When CdCu2SiSe2Te2 (C2) (-1% uniaxial deformation along [001]) is calculated with DFT (r2SCAN), the volume is 25.1 Å3/atom. We ran DFT (PBEsol) on SnGe4Se3Te2 (I4mm) and found that its volume is 24.8 Å3/atom. We ran rVV10 on CsCl-type cobalt monosilicide (spin-paired calculation) and found that its volume is 10.8 Å3/atom. When CoTiSr4O8 (Cmmm) (P = 12 GPa) is calculated with MACE-MPA-0 (machine-learned potential), the volume is 12.4 Å3/atom. We ran DFT (r2SCAN) on AlCsTe2 (Immm) (P = 2 GPa) and found that its volume is 37.2 Å3/atom. When AgCo (R-3m) (P = 6 GPa) is calculated with DFT (PBEsol), the volume is 13.2 Å3/atom. When TlTe (I4/mcm) is calculated with DFT (r2SCAN), the volume is 34.4 Å3/atom. Experiment gives TlTe (P42/nmc) a volume of 31.97 Å³/atom (diffraction). We ran hybrid DFT (HSE06) on Al3CuPr (I4mm) and found that its volume is 19.1 Å3/atom. When SnPdMgLi (P4_222) is calculated with PET-OMat-S (machine-learned potential), the volume is 17.6 Å3/atom. In experiments on SnPdMgLi (F-43m), the volume is 16.54 Å³/atom (diffraction). When CuGeNS (R3m) is calculated with PET-MAD-S 1.6 (machine-learned potential), the volume is 20.1 Å3/atom. We ran PET-OMat-S (machine-learned potential) on NiZn2Ag3Na3O6 (P31m) and found that its volume is 13.9 Å3/atom. We ran hybrid DFT (HSE06) on KAsS3 (Immm) and found that its volume is 29.4 Å3/atom. When Lu5Se4S (I4/mmm) (-2% biaxial strain in the (001) plane) is calculated with DFT (PBEsol), the volume is 20.4 Å3/atom. When TcNa2F6 (P-3m1) is calculated with DFT (r2SCAN), the volume is 12.3 Å3/atom. When Pt3Mg5 (Cmmm) is calculated with optPBE-vdW, the volume is 17.0 Å3/atom. When Co6PtIrSi4 (Pm) (+0.5% biaxial strain parallel to (001)) is calculated with PET-OMat-S (machine-learned potential), the volume is 11.8 Å3/atom.